DFT results

* zirconium germanate (ZrGeO4) in P-4m2, no. 115: rigid-ion Morse (force field) volume 10.9 Å³ per atom; vs observed: ZrGeO4 (I41/a): volume 10.41 Å³/atom (diffraction)
* GaIn2AlO6 in R3, no. 146: PBEsol calculated smallest direct gap 2.341 eV
* CuAgN in P63/mmc, no. 194, initial space group P63mc: PBEsol density of states within about 0.2 eV of the Fermi level 0.606 states/eV per atom, energy relative to the P63/mmc structure 0.52 meV/atom
* TiGeO4 in Pmn21, no. 31: PBE hole mass (harmonic mean over directions) 1.772 m_e
* spinel Y2CdS4 in Fd-3m, no. 227: PBEsol volume 24.7 Å³ per atom
* diniobium carbide (Nb2C) in Pnma, no. 62, under uniaxial strain of -1.6% in the [010] direction: MACE-MPA-0 (machine-learned potential) energy relative to the unstrained cell 2.661 meV/atom, uniaxial stress, positive in tension -3.850 GPa
* titanium orthosilicate (TiSiO4) in P63mc, no. 186, (0001)-plane biaxial strain: +0.5%: PBE energy relative to the unstrained cell 0.469 meV/atom, mean in-plane stress, positive in tension 0.717 GPa
* VTaO4 in Cmc21, at 10 GPa: r2SCAN largest spin moment on one atom 1.900 μB
* GeSi2N4 in Pm, no. 6, (100)-plane biaxial strain: +1%: GFN1-xTB (tight binding) hole mass (harmonic mean over directions) 1.912 m_e, energy relative to the unstrained cell 2.119 meV/atom, mean in-plane stress, positive in tension 2.903 GPa
* ZnGeS2 in P4/nmm, at 2 GPa: r2SCAN+rVV10 density of states within about 0.2 eV of the Fermi level 0.226 states/eV per atom
* rhombohedral barium titanate in R3m, no. 160: rigid-ion Morse (force field) (remark: doubtful) volume 12.8 Å³ per atom; vs observed: volume 12.84 Å³/atom (diffraction)
* HgPNI2 in Amm2, no. 38, at 2 GPa: optB88-vdW hole mass (harmonic mean over directions) 0.906 m_e
* In2GaAlS6 in R3: HSE06@PBE calculated band gap 1.55 eV
* CuPd8Nb2Gd in I4/mmm, no. 139: PBE+U magnetic moment 0.00 μB per atom
* Mo4SeS7 in Cm, +1.5% biaxial strain in the (001) plane: PBE+D3(BJ) hole mass (harmonic mean over directions) 0.763 m_e, energy relative to the unstrained cell 3.009 meV/atom, mean in-plane stress, positive in tension 1.968 GPa
* Pd2CoFe in Fm-3m, no. 225: PBE magnetic moment 1.42 μB per atom
* ordered KBr0.5I0.5 in P4/mmm, no. 123: PET-OMAD-S (machine-learned potential) bulk modulus 13 GPa
* Mg3S2Se in R3: PBE+D3 calculated band gap 2.98 eV
* Zr2Hf2C3P in R-3m, no. 166: PET-MAD-S 1.6 (machine-learned potential) formation energy -1.19 eV per atom
* HfZrTi2Si4 in Pmmm: PBE (remark: doubtful: it includes the strain energy of another functional's geometry) formation energy -0.48 eV per atom
* silica (SiO2) in Cc, no. 9, under uniaxial strain of -2.4% in the [010] direction: rev-vdW-DF2 calculated band gap 5.50 eV; vs observed: unstrained SiO2 (amorphous): band gap 8.9 eV (approximate)
* VSSe in P-6m2, no. 187, (0001)-plane biaxial strain: -2%: PBE+D3(BJ) magnetic moment 0.24 μB per atom
* TlCsBr3 in Fm-3m, no. 225, in the CsTlCl3 lattice: LDA mean distance to the nearest neighbour 2.926 Å, mean distance from the Br site to its 2 nearest neighbours 2.703 Å
* ordered Zr0.5Ti0.5O2 in I-4m2, no. 119, under uniaxial strain of +1.2% in the [110] direction: LDA volume 12.5 Å³ per atom